Calculated properties

Cd2 Se4 Sn1 (I-4, tetragonal), Cr_Sn defect, 1 in 5 by PBEsol => calculated widest gap near the Fermi level 0.416 eV, calculated gap between filled and empty levels 0.416 eV
Ba1 O6 Sc2 Sr2 (I4/mmm, tetragonal), Mg_Sr defect, 1 in 6 by HSE06 => calculated widest gap near the Fermi level 3.449 eV, calculated gap between filled and empty levels 3.449 eV
barium nickelate (P6_3mc, hexagonal), Al_Ni defect, 1 in 6 by r²SCAN => calculated widest gap near the Fermi level 1.735 eV, calculated gap between filled and empty levels 0.000 eV
Cu3 Nb2 O8 (P-1, triclinic), N_O defect (site 4 of 4), 1 in 16 by HSE06 (remark: not the ground state; doubtful) => calculated widest gap near the Fermi level 1.544 eV [measured: Cu3 Nb2 O8 (P-1): band gap 2.5 eV (film, 145 nm, 295 K, UV-vis absorption edge)]